Calculated properties

Compound, Symmetry, Theory, V/N [Å³ per atom], experiment
chalcopyrite MgSiAs₂, -, r2SCANh, 23.3, -
TbCrO4, I41/amd, GGA-PBE, 13.6, volume = 13.48 Å³/atom (diffraction)